* Al1 Ga1 Yb1 in P6₃mc: DFT-r2SCAN V/N 20.4 Å^3/atom
* Cs2HfF6 in P-3m1: rev-vdW-DF2 V/N 19.5 Å^3/atom; vs experiment: volume = 19.65 Å³/atom (diffraction)
* Ac2 I1 Ni2 in R-3m: DFT-PBE V/N 28.9 Å^3/atom
* Bi2 O6 W1 in I-42m: r²SCAN+rVV10 V/N 15.6 Å^3/atom; vs experiment: Bi2 O6 W1 (Pca21): volume = 13.53 Å³/atom (296 K, diffraction)
* Li2ZrN2 in P-3m1: DFT-r2SCAN V/N 10.1 Å^3/atom
* BaBeAlI7 in P1: DFT-r2SCAN V/N 44.5 Å^3/atom
* Hg2 O12 S3 Zn2 in C2/c: DFT-r2SCAN V/N 13.7 Å^3/atom
* Sb1 Si1 Ta1 in P4/nmm: DFT-r2SCAN V/N 18.2 Å^3/atom
* Li1 O2 Pt1 in Pmmm: DFT-r2SCAN V/N 11.2 Å^3/atom
* Ti2Cu2In in P4/mbm: DFT-r2SCAN V/N 15.6 Å^3/atom
* Ag3 As2 K1 Rb2 in R-3m: r²SCAN+rVV10 V/N 28.7 Å^3/atom
* H1 I1 in P-4: r²SCAN+D4 V/N 30.0 Å^3/atom; vs experiment: H1 I1 (C2/c): volume = 28.91 Å³/atom (diffraction)